crystal; space group; case; method; remark; result; lab value
AlGa4P3As2; R3m, rhombohedral; -; PET-OMat-S (machine-learned potential); -; E_f -0.42 eV per atom; -
HgZnSSe; P3m1; -1% biaxial strain in the (11-20) plane; vdW-DF-C09; -; V/N 24.1 Å3/atom; -
beta-disodium disulfide; -; initially P63/mmc; HSE06@PBE; -; theoretical electronic band gap 2.26 eV; -
molybdenum diphosphide (MoP2); C2/m, monoclinic; ε_biax = -1.5% in the (001) plane; PBE; -; V/N 14.4 Å3/atom; -
Cs4SrMn3F12; R-3m, rhombohedral; -; r2SCAN; -; highest spin moment of any atom 4.610 μB; -
Fe3Ni4Hg; Pmmm, orthorhombic; ε_biax = +0.8% in the (001) plane; PET-OMat-S (machine-learned potential); -; "strain-induced change in total energy 0.815 meV per atom; mean biaxial stress (tension positive) 1.297 GPa"; -
TaVSe5; Pm, monoclinic; -; PBEsol; doubtful: the result may have an error that comes from the set-up or the analysis; Se-site bond distance averaged over the first neighbor shell 2.583 Å; -
Nb3TaO8; C222, orthorhombic; at a pressure of 8 GPa; PET-OMAD-S (machine-learned potential); -; V/N 11.3 Å3/atom; -
Ge3Si5C5Sn3; R3m, rhombohedral; ε_biax = +3% in the (0001) plane; PET-OMat-S (machine-learned potential); -; "strain-induced change in total energy 18.04 meV per atom; mean biaxial stress (tension positive) 5.665 GPa"; -
LuIn2Si; P4/mmm; -; PW91; -; "⟨v_F⟩ 7.394 10⁵ m/s; VRH shear modulus G 24.98 GPa; Young's modulus (Voigt–Reuss–Hill average) 66.31 GPa; elastic stiffness coefficient c11 99.92 GPa; elastic stiffness coefficient c12 49.19 GPa; elastic stiffness coefficient c13 48.72 GPa"; -
Li2S; Fm-3m; on the lattice of Li2Se; PBEsol; -; "⟨d_NN⟩ 2.575 Å; mean distance d_avg of the 8 nearest atoms from the S site 2.575 Å"; -
Ga3PAs2; Cm, monoclinic; -1% [010] uniaxial strain; PBE; -; "maximum first-shell As–neighbour separation r_max 2.493 Å; mean lateral strain ε_lat 0.214 %"; -
ZrGe2SiO8; Cmmm, orthorhombic; ε_biax = -1.6% in the (001) plane; PET-MAD-S 1.6+D3(BJ) (machine-learned potential); -; "strain-induced change in total energy 6.569 meV per atom; mean biaxial stress (tension positive) -7.029 GPa"; -
HgLu2O4; I4/mmm; -; PBEsol; -; E_f -1.80 eV per atom; -
Fe2CoPdNi4; Pmmm, orthorhombic; -; EAM (force field); -; V/N 11.7 Å3/atom; -
SrZn2P2; P-3m1, trigonal; -; PBEsol; -; "length of lattice vector a 4.043 Å; lattice parameter c 7.013 Å; D_calc 4.689 g/cm³; ⟨d_NN⟩ 2.548 Å"; a = 4.1 Å (powder, Guinier X-ray diffraction)
BaSrTi2O6; P4mm; -0.8% uniaxial strain along [110]; revPBE; doubtful; harmonic mean of the directional hole effective masses 1.191 m_e; -
PbFCl; F-43m, cubic; -; LDA; -; V/N 21.9 Å3/atom; PbFCl (P4/nmm): volume = 20.40 Å³/atom (diffraction)
HfSi2O6; C2, monoclinic; -; MACE-MPA-0 (machine-learned potential); -; E_f -3.13 eV per atom; -
cubic BZO; Pm-3m, cubic; ε_biax = +1.5% in the (001) plane; r2SCAN; -; electron effective mass m* 0.52 m_e; -
EuCoGe2; Immm, orthorhombic; -; PBE+U; -; "length of lattice vector a 4.338 Å; b lattice parameter 8.829 Å; lattice parameter c 16.28 Å"; -
Ga6S7; P21/m, monoclinic; -; PBEsol; -; frequency of the lowest Γ-point optical mode (negative values denote imaginary frequencies) -70.51 cm^-1; -
GaAlAs2; P-4m2, tetragonal; -; HSE06; -; theoretical direct band gap 1.871 eV; -
titania (TiO2); P3221, trigonal; -; PBEsol; -; "D_calc 2.242 g/cm³; ⟨d_NN⟩ 1.810 Å; length of lattice vector a 5.714 Å; lattice parameter c 6.277 Å; minimum Ti–neighbor distance d_min 1.810 Å"; TiO2 (rutile, P42/mnm): density = 4.2 g/cm³ (293 K)
MnCo3Cr8O16; P-4m2; -; r2SCAN; -; net spin moment 0.36 μB per atom; -
Si4Ge2CSn; P3m1, trigonal; P3m1-ordered, unlike-pair fraction 27%; PBE; -; "density of states within about 0.4 eV of the Fermi energy 0.113 states/eV per atom; energy relative to the P3m1 ordering with 31% unlike pairs -101.8 meV per atom"; -
LaYSc2O6; I-42m; +1.5% biaxial strain in the (110) plane, other dimensions held; LDA; -; theoretical electronic band gap 3.06 eV; -
2H-tungsten disulphide; -; -; optB88-vdW; -; frequency of the lowest Γ-point optical mode (negative values denote imaginary frequencies) 29.34 cm^-1; -
chalcopyrite cadmium silicon diarsenide; I-42d, tetragonal; -; PBEsol; -; frequency of the lowest Γ-point optical mode (negative values denote imaginary frequencies) 44.69 cm^-1; -
TiTaN2; P-6m2, hexagonal; -; MACE-MPA-0 (machine-learned potential); -; E_f -1.44 eV per atom; -
Sn2Si3Ge5; I-4m2, tetragonal; ε_biax = -2.4% in the (001) plane; HSE06; doubtful: the step to a band edge, which was taken from another method's bands, may not hold here; theoretical direct band gap 0.828 eV; -
Sc4InAlN6; C2/m, monoclinic; +2% [001] uniaxial strain; PBE; doubtful; ε_s 59.0; -